Computed values

FeGe2 (P42/mnm) | SevenNet-l3i5 (machine-learned potential) | E_form 0.0 eV per atom
orthorhombic perovskite magnesium metagermanate | r2SCANh | computed direct band gap 4.775 eV | median energy of optical excitations 12.40 eV; vs experiment: MgGeO3 (Pbca): optical gap 5.68 eV (polycrystal, 295 K, diffuse reflectance)
Ni₂Cu₂InSb (P-6m2) | DFT-PBEsol | density of states within about 0.2 eV of the Fermi energy 0.250 states/eV per atom
Pt₅PdCo₆ (Immm), +2.4% (001) biaxial strain | DFT-PBEsol | density of states within about 0.4 eV of the Fermi energy 1.177 states/eV per atom | spin polarisation in the vicinity of the Fermi level -59.61 % | maximum local spin moment 1.909 μ_B | mean in-plane stress σ∥ (positive = tensile) 6.627 GPa
SrSi₄O₉ (C2) | DFT-PBEsol | elastic Debye temperature θD 677.6 K
Mg₃S₂Se (P6₃mc), at 2 gigapascals | DFT-r2SCAN | cell volume per atom 23 Å3/atom
TiIr (Pm-3m) | DFT-r2SCAN (remark: doubtful: two programs disagree under PBEsol) | RI at 589 nm 3.687 | absorption index k at 193 nm 2.524
Au₈Li (I4/mmm) | r2SCAN+rVV10 | E_form -0.1 eV per atom
NaAgMnTe2 (Cm), at 1.5 GPa | DFT-r2SCAN | electron band mass 1.07 m_e
Sc₅Ir₆Al (Immm) | r2SCAN+SOC | E_form -1.1 eV per atom
Sr₂FeAsO₆ (I4/m), spin-polarized, FM | DFT-HSE06 | electron band mass 0.57 m_e
MgPb₂I₆ (C2/m) | MS-PBEl (remark: doubtful: it includes the strain energy of another functional's geometry) | E_form -0.8 eV per atom
HfZrTi₂Te₈ (P2/m), -0.75% axial strain in the [100] direction | r2SCAN+D3(BJ) | length of lattice vector a 6.674 Å | b-axis lattice constant 3.890 Å | c lattice constant 26.45 Å | volumetric mass density 6.705 g/cm3 | average distance from each atom to its closest neighbor 2.800 Å | minimum first-shell distance around Zr 2.862 Å
Ti5Si (Cmmm) | DFT-r2SCAN (remark: doubtful: the average over energy may be far from the value at the Fermi level itself, and can even change the other way) | density of states within about 0.2 eV of the Fermi energy 0.984 states/eV per atom
LaAuAl (C2/m) | DFT-r2SCAN | density of states within about 0.2 eV of the Fermi energy 0.566 states/eV per atom | GH 21.80 GPa | Hill-averaged Young's modulus 58.90 GPa | Hill-averaged Poisson ratio 0.351 | vL (polycrystal) 3.460 km/s | transverse acoustic velocity vT in polycrystalline form 1.659 km/s
barium hexafluoroiridate(IV) (R-3m) | r2SCAN-L (remark: doubtful: it includes the strain energy of another functional's geometry) | E_form -2.6 eV per atom